How well do first-principles methods describe K2MgV2O7 (P42/mnm)?

Volume. Calculations give 16.56 Å³/atom with r2SCAN and 16.58 Å³/atom with r²SCAN+U. Measurements give 16.62 Å³/atom (diffraction).